Simulation summary

We ran r²SCAN on CaRu2C2 (space group Fddd) and found that its electron-phonon coupling constant λ is 0.231 and its electrons' mean free path at 300 K is 11.15 nm.
We ran r²SCAN on the Lu-Ag-Sn compound Lu2AgSn (space group #225) (same cell size and shape as Y2AgSn) and found that its electron-phonon coupling constant λ is 0.875 and its electrons' mean free path at 300 K is 2.142 nm.
When the Nb-Mo-Co compound Nb3MoCo2 (space group #42) is calculated with r²SCAN, the electron-phonon coupling constant λ is 0.498 and the electrons' mean free path at 300 K is 2.887 nm.
When NiCu7 (space group Fm-3m) is calculated with r²SCAN, the electron-phonon coupling constant λ is 0.092 and the electrons' mean free path at 300 K is 39.44 nm.
We ran r²SCAN on Ti2MoCu (space group Fm-3m) and found that its electron-phonon coupling constant λ is 0.337 and its electrons' mean free path at 300 K is 5.583 nm.
When the Ta-Rh-Cu compound TaRhCu4 (space group #216) is calculated with r²SCAN, the electron-phonon coupling constant λ is 0.117 and the electrons' mean free path at 300 K is 17.79 nm.
When the Ti-Ta-Al compound TiTaAl6 (space group #12) is calculated with r²SCAN, the electron-phonon coupling constant λ is 0.170 and the electrons' mean free path at 300 K is 14.88 nm.
When the Pt-Al compound PtAl7 (space group #69) is calculated with r²SCAN, the electron-phonon coupling constant λ is 0.485 and the electrons' mean free path at 300 K is 10.67 nm.
When zirconium titanium nitride (ZrTi2N) (space group #65) is calculated with r²SCAN, the electron-phonon coupling constant λ is 0.234 and the electrons' mean free path at 300 K is 9.873 nm.
We ran PBEsol on hafnium silver gallium nitride (Hf4AgGaN2) (space group #187) (remark: doubtful) and found that its electron-phonon coupling constant λ is 0.417.
We ran PBEsol on the Sr-Pd compound SrPd (space group #63) (remark: doubtful) and found that its electron-phonon coupling constant λ is 0.099 and its electrons' mean free path at 300 K is 26.98 nm.
We ran r²SCAN on the Sc-Ru-Ga compound ScRu2Ga (space group #225) (same cell size and shape as ScCu2Ga) and found that its electron-phonon coupling constant λ is 0.813 and its electrons' mean free path at 300 K is 2.506 nm.
When cobalt nickel silicide (CoNi3Si8) (space group #221) (-1.5% [110] uniaxial strain) is calculated with PBEsol, the electron-phonon coupling constant λ is 0.166 and the electrons' mean free path at 300 K is 26.39 nm.
We ran PBEsol on iridium zinc germanide (Ir2ZnGe) (space group #225) (same cell size and shape as Ni2ZnGe) and found that its electron-phonon coupling constant λ is 0.365 and its electrons' mean free path at 300 K is 31.54 nm.
We ran r²SCAN on V4C3 (space group C2/m) and found that its electron-phonon coupling constant λ is 0.399 and its electrons' mean free path at 300 K is 4.804 nm.
We ran PBEsol on L21 YPd2Sn (2.5 GPa) (remark: doubtful) and found that its electron-phonon coupling constant λ is 1.364. When YPd2Sn (Fm-3m) at ambient pressure is measured, the electron–phonon coupling constant is 0.7 (polycrystal, by McMillan's formula, inverted McMillan formula from Tc and the Debye temperature).
We ran r²SCAN on magnesium scandium indium silicide (MgScInSi) (space group #47) (same cell size and shape as MgScInAl) and found that its electron-phonon coupling constant λ is 0.582 and its electrons' mean free path at 300 K is 6.019 nm.
When the Cu-Ni compound Cu4Ni (space group #12) (same cell size and shape as Cu4Al) is calculated with r²SCAN, the electron-phonon coupling constant λ is 0.108 and the electrons' mean free path at 300 K is 28.80 nm.
When the W-Ru compound WRu (space group #65) is calculated with PBEsol, the electron-phonon coupling constant λ is 0.360 and the electrons' mean free path at 300 K is 11.53 nm.
We ran r²SCAN on Heusler MgSnNi2 and found that its electron-phonon coupling constant λ is 0.333 and its electrons' mean free path at 300 K is 13.27 nm.
We ran r²SCAN on the Sc-Cu-In compound ScCuIn (space group #216) (remark: doubtful: two programs disagree under PBEsol) and found that its electron-phonon coupling constant λ is 0.555.
We ran r²SCAN on the Ba-Zn compound BaZn (space group #221) and found that its electron-phonon coupling constant λ is 0.564 and its electrons' mean free path at 300 K is 5.315 nm.
We ran PBEsol on Ba2NiCu (space group Amm2) (on the lattice of Ba2PtCu) and found that its electron-phonon coupling constant λ is 0.430 and its electrons' mean free path at 300 K is 4.149 nm.
We ran PBEsol on orthorhombic osmium diboride (+2% isotropic strain within the (001) plane) and found that its electron-phonon coupling constant λ is 0.566 and its electrons' mean free path at 300 K is 5.160 nm. In the lab, unstrained OsB2 (Pmmn) shows an electron–phonon coupling constant of 0.5 (by McMillan's formula, inverted McMillan formula).
When zirconium molybdenum nitride (ZrMoN) (space group #129) (+1% [110] uniaxial strain) is calculated with r²SCAN, the electron-phonon coupling constant λ is 0.495 and the electrons' mean free path at 300 K is 7.042 nm.
When the W-Al compound WAl (space group #227) is calculated with PBEsol (remark: doubtful: two programs disagree under PBEsol), the electron-phonon coupling constant λ is 0.271.
When In2GaNSb2 (space group P3m1) (-1.5% biaxial strain in the (11-20) plane) is calculated with PBEsol (remark: doubtful), the electron-phonon coupling constant λ is 0.518 and the electrons' mean free path at 300 K is 4.098 nm.
We ran PBEsol on titanium niobium molybdenum nitride (TiNbMoN3) (space group #8) (remark: doubtful) and found that its electron-phonon coupling constant λ is 0.131 and its electrons' mean free path at 300 K is 13.37 nm.
We ran r²SCAN on L12 Cu3Ag (space group Pm-3m) and found that its electron-phonon coupling constant λ is 0.160 and its electrons' mean free path at 300 K is 31.79 nm.
When the Zr-Cu-In compound Zr6CuIn (space group #200) is calculated with r²SCAN, the electron-phonon coupling constant λ is 0.595 and the electrons' mean free path at 300 K is 3.788 nm.
We ran r²SCAN on CdZr3N (space group Pmmm) and found that its electron-phonon coupling constant λ is 0.370 and its electrons' mean free path at 300 K is 4.917 nm.
When titanium molybdenum silicide (TiMo2Si6) (space group #21) is calculated with r²SCAN (remark: doubtful), the electron-phonon coupling constant λ is 0.375 and the electrons' mean free path at 300 K is 6.121 nm.